DFT results

AlNi3Si2 in P4/mmm, #123, at a pressure of 2.5 GPa | rSCAN | electronic density of states near the Fermi level (within about 0.2 eV) 0.234 states/eV per atom
alpha-PbF2 in Pnma | DD-RSH-CAM | computed Eg^dir 7.391 eV; vs experiment: PbF2 (Fm-3m): band gap 5.84 eV (298 K, reflectance)
HgCN2 in P21/c, at 8 GPa | rev-vdW-DF2 | electron effective mass 0.50 m_0
Pt2Si3 in P63/mmc | OFR2 | optical reflectivity at a wavelength of 589 nm 47.23 % | real refractive index (589 nm) 2.930 | Im(ñ) at 589 nm 2.601 | real refractive index (193 nm) 2.096 | Im(ñ) at 193 nm 2.007
IrAg6 in I4/mmm | PET-OMat-S (machine-learned potential) | wavenumber of the lowest-lying optical phonon at the Brillouin zone centre (negative if imaginary) 37.63 cm-1
CdPb4S3Se2 in I4/mmm, #139 | rev-vdW-DF2 | electron effective mass 0.29 m_0
Hg3Se4Zn in Amm2, #38, (100) biaxial strain, ε = +0.5% | SOGGA | cell volume per atom 27.0 Å3/atom
CrNbO3 in R-3c, #167 | r2SCAN | ΔEf -2.26 eV atom⁻¹
AlAuTe2 in I-42d, #122 | PBEsol | bulk modulus B 57 GPa
Mg2S2Te3Zn3 in R3m, #160, -2% uniaxial deformation along [1-100] | r2SCAN | hole eff. mass (directional harmonic avg.) 0.327 m_0 | E(ε) − E(0) 2.155 meV/atom | uniaxial stress (+ tensile, − compressive) -1.234 GPa
BeCd3S3Se in P4/mmm, #123 | PET-MAD-S 1.6 (machine-learned potential) | C44 42.00 GPa | VRH Poisson's ratio 0.293 | polycrystalline longitudinal elastic wave velocity vl 4.907 km s⁻¹ | polycrystalline shear wave velocity 2.656 km s⁻¹ | Debye characteristic temperature from elastic data 328.3 K
As2GeS2Te2 in Imm2, #44 | PET-OMAD-S (machine-learned potential) | ΔEf 0.01 eV atom⁻¹